{"compound": "ZrMo3S8", "space_group": "Pmm2, orthorhombic", "system": "ε_biax = +2.4% in the (010) plane", "method": "PBE+D3(BJ)", "unit-cell edge length a [Å]": 3.305, "lattice parameter b [Å]": 11.85, "unit-cell parameter c [Å]": 5.769, "density ρ [g cm⁻³]": 4.673, "nearest-neighbor distance averaged over all atoms [Å]": 2.439, "distance from zirconium to the closest atom in its first coordination shell [Å]": 2.508}
{"compound": "ordered Hf0.25Zr0.75S0.5Se1.5", "space_group": "Pm, monoclinic", "system": "+1.5% strain applied along the [010] axis", "method": "GFN1-xTB (tight binding)", "remark": "doubtful: it relaxed to a cell whose proportions differ from the given one's by over 8%", "strain-induced change in total energy [meV atom⁻¹]": 1.146, "uniaxial stress (tension positive) [GPa]": 1.002}
{"compound": "RbLaS2", "space_group": "R-3m, rhombohedral", "system": "+1.6% strain applied along the [0001] axis", "method": "DFT (r2SCAN)", "hole effective mass mh* harmonically averaged over directions [mₑ]": 0.750}
{"compound": "In3Sb", "space_group": "Pmm2, orthorhombic", "method": "DFT (PBEsol)", "density of electronic states g(E) within roughly 0.2 eV on either side of the Fermi level [states/eV per atom]": 0.484, "mean magnitude of the group velocity on the Fermi surface [10⁵ m/s]": 7.610}
{"compound": "hexagonal close-packed lutecium", "experiment": "volume = 29.50 Å³/atom (diffraction)", "method": "DFT (r2SCAN)", "mean atomic volume [Å^3/atom]": 29.4}
{"compound": "Li9P2N", "space_group": "R-3m, rhombohedral", "system": "ε_biax = -1.5% in the (10-10) plane", "method": "DFT (PBEsol)", "unit-cell parameter c [Å]": 13.09, "density ρ [g cm⁻³]": 1.210, "nearest-neighbor distance averaged over all atoms [Å]": 2.151, "distance from lithium to the closest atom in its first coordination shell [Å]": 1.879, "longest Li bond length in the first coordination shell [Å]": 2.650, "strain perpendicular to the (10-10) plane [%]": 0.303}
{"compound": "ordered Cs0.5K0.5Cl", "space_group": "R-3m, rhombohedral", "system": "(0001) biaxial strain, ε∥ = +1%, ε⊥ = 0", "method": "SevenNet-0+D3(BJ) (machine-learned potential)", "strain-induced change in total energy [meV atom⁻¹]": 0.703, "mean biaxial stress (tension positive) [GPa]": 0.299}
{"compound": "alpha-tin(II) oxide", "experiment": "smallest direct gap = 2.5 eV", "method": "DFT (LDA)", "calculated minimum direct band gap [eV]": 1.990}